Computed values

compound	space group	method	volume [Å³ per atom]	observed
orthorhombic NaCuO2	Amm2, no. 38	r2SCAN+U	11.6	NaCuO2 (C2/m): volume = 11.44 Å³/atom (diffraction)